At the rev-vdW-DF2 level, W<sub>3</sub>MoS<sub>8</sub> (space group P-6m2) shows a calculated E<sub>g</sub> of 0.80 eV. Experimentally, Mo0.25W0.75S2 (alloy, P63/mmc) has a band gap of 2.27 eV (1 layer, 300 K, scanning tunnelling spectroscopy). According to LDA (VWN), InCu<sub>3</sub>O<sub>2</sub> (space group R-3m) (P = 2.5 GPa) has a calculated E<sub>g</sub> of 0.00 eV.